crystal	space group	case	theory	remark	highest zone-center phonon [cm⁻¹]	measured
Ti3S3Se2Te	No. 156	-	r²SCAN+rVV10	without LO-TO splitting	376	-
Co2YMg2	No. 139	-	HISS	doubtful: it relaxed to a cell whose proportions differ from the given one's by over 8%; without LO-TO splitting	319	-
GaAu2	No. 194	-	DFT (PBEsol)	without LO-TO splitting	174	-
Cd3Zn2Se2Te3	Imm2	-1% biaxial strain in the (010) plane	Stillinger-Weber (force field)	without LO-TO splitting	308	-
NiAs-type aluminum arsenide	No. 194	-	PET-OMat-S (machine-learned potential)	without LO-TO splitting	327	AlAs (zinc blende, F-43m): highest zone-centre phonon = 363 cm⁻¹ (Raman)
ordered Hf0.5Ti0.5Li	No. 99	-	DFT (PBEsol)	without LO-TO splitting	348	-
CuAgAsO4	No. 82	-	r2SCAN meta-GGA	without LO-TO splitting	790	-
Ga4C3	No. 166	-0.8% isotropic strain within the (0001) plane	PET-OMat-S (machine-learned potential)	without LO-TO splitting	634	-
GaAcCaO4	No. 107	-	DFT (PBEsol)	without LO-TO splitting	657	-
SnHgLi2Te4	No. 121	-	DFT (PBEsol)	without LO-TO splitting	347	-
Pb3Hg2Se3Te2	Cm	-	DFT (PBEsol)	without LO-TO splitting	147	-
MgHg2ZnSe4	R3m	-	SevenNet-0 (machine-learned potential)	without LO-TO splitting	255	-